Computed values

At the LDA level, the GeSiN2O (010) surface (Cc) (8.5 Å film) shows an electron affinity of 4.4 eV.
According to PBEsol, IrO2 (P42/mnm) has an a of 4.485 Å and a cell parameter along the c axis of 3.164 Å. Experimentally, it has a = 4.48, c = 3.14 Å (tetragonal).
According to r2SCAN, HFeSe2 (Pnnm) (under +0.8% of biaxial strain in the (001) plane (on the ordered crystal's own axes)) (remark: doubtful: the average over energy may be far from the value at the Fermi level itself, and can even change the other way) has a DOS within ~0.4 eV of E_F of 0.323 states/eV per atom and a near-E_F spin polarization of -25.75 %.
According to PBEsol+D3, the (111) surface of alpha-Sn (Fd-3m) (7.5 Å film, hydrogen-capped) has an E_vac − E_VBM of 4.5 eV.
According to revPBE, the Ga_Pt defect in IrPt4 (I4/m) (25% Ga) has a DOS within ~0.4 eV of E_F of 0.960 states/eV per atom.
At the PBE level, the Co2GeSi (001) surface (P2_1) (13.7 Å film) shows a mean distance to the closest neighbouring atom of 2.316 Å, a film thickness measured between the outermost atomic centers of 12.97 Å and a minimum nearest-neighbour distance of 2.226 Å.
According to r2SCAN, CsCl-type AlRu (remark: doubtful: it includes the strain energy of another functional's geometry) has a heat of formation of -0.7 eV per atom. Experiment gives it a formation enthalpy of -124.1 kJ/mol, or -0.6431 eV/atom (powder, direct synthesis calorimetry).
At the SevenNet-0 (machine-learned potential) level, Nb4P4Se3S (C2) shows a heat of formation of -0.8 eV per atom.
According to PBEsol, the Mn_Co defect in MoWCo4 (F-43m) (25% Mn) has a DOS within ~0.4 eV of E_F of 1.305 states/eV per atom, a near-E_F spin polarization of 11.52 %, a net spin magnetic moment per cell of 2.678 μB and a highest spin magnetic moment among all atomic sites of 1.707 μB.
According to r2SCAN+D3(BJ), a 2D sheet of BiTeCl (P6_3mc) (4 layers) (remark: doubtful) has a work function Φ of 7.1 eV. In the lab, BiTeCl (P63mc) shows a work function of 4.5 eV ((001) face, 300 K, secondary photoelectron cutoff).
According to PET-OMAD-S (machine-learned potential), a neutral Sb interstitial in In6As5Sb (Pm) (24-atom cell, from the pure elements) has a defect formation energy of 2.7 eV.
According to optB88-vdW, the Ga_Ge defect in GeSiO4 (P-42_1m) (1 in 4) has a theoretical widest gap in the density of states around E_F of 3.255 eV and a theoretical energy gap between occupied and unoccupied states of 0.000 eV.
According to r2SCAN, the CuSe (110) surface (F-43m) (7.6 Å film) has a work function Φ of 5.7 eV.
According to LAK, Li4Nb3Mn3Te2O16 (Cm) (remark: not the ground state) has a theoretical widest gap in the density of states around E_F of 1.121 eV and a theoretical energy gap between occupied and unoccupied states of 1.121 eV.
According to PBEsol, LaB6 (Pm-3m) has a DOS within ~0.4 eV of E_F of 0.132 states/eV per atom.
At the MACE-MPA-0 (machine-learned potential) level, the neutral Cr_Te defect (site 2 of 4) in a sheet of VCr2SeSTe4 (27-atom cell, from the pure elements) (remark: not the ground state) shows a defect formation energy of 2.6 eV.
At the rSCAN level, Co5Cu (Cm) shows a DOS within ~0.4 eV of E_F of 0.865 states/eV per atom, a near-E_F spin polarization of -68.46 % and a highest spin magnetic moment among all atomic sites of 1.870 μB.
At the PET-OMat-S (machine-learned potential) level, CoAgAs4 (P21/c) shows a lowest zone-center optical phonon frequency (negative if imaginary) of 78.97 1/cm.
According to LDA, the Ga4AlP2As3 (11-20) surface (R3m) (3.9 Å film) has an E_surf of 0.7 J m⁻².
According to PW91, the InBi (100) surface (P4/nmm) (12.4 Å film) has a work function Φ of 4.0 eV.
According to PBE, SnGe3Si3 (Imm2) has a theoretical energy gap between occupied and unoccupied states of 0.193 eV.
According to r2SCAN, the Fe_Pd defect in Pd2PtNi5 (P4/mmm) (25% Fe) has a DOS within ~0.4 eV of E_F of 1.010 states/eV per atom, a near-E_F spin polarization of -69.24 %, a net spin magnetic moment per cell of 12.65 μB and a highest spin magnetic moment among all atomic sites of 3.215 μB.
At the PBEsol level, the YScN2 (010) surface (C2/m) (8.3 Å film) shows a mean distance to the closest neighbouring atom of 2.175 Å, a film thickness measured between the outermost atomic centers of 6.595 Å and a minimum nearest-neighbour distance of 2.043 Å.
According to PBEsol, a 2D sheet of H2Al2SO3 (remark: doubtful: the cell and its end members may not have kept one structure) has a mixing energy relative to isostructural HAlO2 and HAlS2 sheets of 26.60 meV per atom.